When Ag7Cd4MnSi4S16 in P1 is calculated with r2SCANh, the theoretical band gap is 0.0 eV.
We ran DFT (r2SCAN) on enargite-type Cu3PS4 and found that its shear modulus is 39 GPa and its Young's modulus is 102 GPa.
We ran r2SCAN+rVV10 on cubic MgO2 in Pa-3, no. 205 and found that its bulk modulus is 146 GPa.
We ran DFT (r2SCAN) on orthorhombic La5B4N9 in Pbcm, no. 57 and found that its net moment is 0.0 μB/atom.
When CoPSe in Pbca is calculated with r2SCAN+rVV10, the bulk modulus is 143 GPa.
When orthorhombic Ce3Ag4Sn4 in Immm, no. 71 is calculated with DFT (r2SCAN), the largest atomic moment is 1.04 μB, the magnetisation is 0.00 T, the size of the spin polarisation at Fermi level is 0.00 % and the lead of parallel spins over the best other order is -34 meV per magnetic atom.
We ran r2SCAN+rVV10 on ZrTe5 in Cmcm and found that its elongation of the equilibrium shape is 1.51, its flatness of the equilibrium shape is 2.71, its share of the equilibrium shape on its main form of face is 47 %, its mean surface energy of the equilibrium shape is 0.28 J/m², its formation energy of a 5 nm particle is -0.478 eV per atom and its sphericity of the equilibrium shape is 0.74.
When LaCoN3 in C2/m is calculated with DFT (r2SCAN), the density is 5.07 g/cm³, the energy above competing phases is 36 meV/atom and the cohesive energy is 5.21 eV/atom.
We ran DFT (r2SCAN) on the (01-12) face of rhombohedral Ca3UO6 in R-3, no. 148 and found that its surface energy is 1.0 J/m2.
When 4Hb-TaS2 in P63/mmc is calculated with r2SCAN+rVV10, the volume is 19 Å³/atom. In experiments on TaS2 (Fmm2), the volume is 35.06 Å³/atom (diffraction).
When the (114) face of tetragonal ZrGa2 in I41/amd, no. 141 is calculated with r2SCAN+rVV10, the work function is 4.3 eV.
When Sc8In7RhF48 in R-3 is calculated with DFT (r2SCAN), the shear modulus is 24 GPa and the Young's modulus is 46 GPa.
When hexagonal Sc3Ir2In3 in P-62m, no. 189 is calculated with DFT (r2SCAN), the energy of formation is -0.8 eV/atom.
We ran DFT (PBEsol) on orthorhombic Zr3AlN in Cmcm, no. 63 and found that its mean surface energy of the equilibrium shape is 2.039 J/m², its share of the equilibrium shape on its main form of face is 26 %, its flatness of the equilibrium shape is 1.07, its elongation of the equilibrium shape is 1.02, its sphericity of the equilibrium shape is 0.95 and its formation energy of a 5 nm particle is -0.796 eV per atom.
When rhombohedral Sb2TeSe2 in R3m, no. 160 is calculated with rev-vdW-DF2, the energy of formation is -0.2 eV/atom.
We ran HSE06+D3 on As2S3 in Pnma and found that its theoretical least direct gap is 1.88 eV, its theoretical band gap with spin-orbit coupling is 1.77 eV, its density is 4.02 g/cm³ and its energy above competing phases is 36 meV/atom. Measurements on As2S3 (amorphous) find an optical gap of 2.35 eV. Measurements on As2S3 (auripigment (orpiment), P21/c) find a density of 3.49 g/cm³. Measurements on As2S3 (phase not stated) find a smallest direct gap of 2.8 eV (single crystal, absorption).
We ran DFT (r2SCAN) on Mg8Ir7VF48 in R-3 and found that its density is 5.22 g/cm³, its energy above competing phases is 0 meV/atom and its cohesive energy is 4.33 eV/atom.
We ran r2SCAN+rVV10 on ZnHfN2 in P3m1 and found that its density-of-states mass of the electrons is 7.40 mₑ, its density-of-states mass of the holes is 1.18 mₑ, its electrons' least distance to the next band, among the states near their edge is 1.75 eV, its electron mass in the lightest direction is 0.76 mₑ, its electron mass in the heaviest direction is 4.29 mₑ and its distance from the electrons' edge to the other spin's is 0.00 eV.
We ran DFT (r2SCAN) on the (131) face of orthorhombic Ba4Cu2O7 in Cmmm, no. 65 and found that its surface energy is 0.5 J/m2.
We ran r2SCAN+rVV10 on monoclinic Y8C3O2 in C2/m, no. 12 and found that its shear modulus is 56 GPa and its Young's modulus is 138 GPa.
When the (151) face of orthorhombic Ni5Si in Cmmm, no. 65 is calculated with DFT (r2SCAN), the surface energy is 2.3 J/m2.
We ran DFT (r2SCAN) on the (11-20) face of rhombohedral Y2(CN2)3 in R-3c, no. 167 and found that its surface energy is 0.7 J/m2.
When monoclinic Nd5TeSe4 in C2/m, no. 12 is calculated with r2SCAN+rVV10, the elongation of the equilibrium shape is 1, the flatness of the equilibrium shape is 1.003, the share of the equilibrium shape on its main form of face is 67 %, the mean surface energy of the equilibrium shape is 0.64 J/m², the formation energy of a 5 nm particle is -1.876 eV per atom and the sphericity of the equilibrium shape is 0.81.
When the (010) face of orthorhombic CoPd2Te2 in Ibam, no. 72 is calculated with DFT (r2SCAN), the work function is 4.6 eV.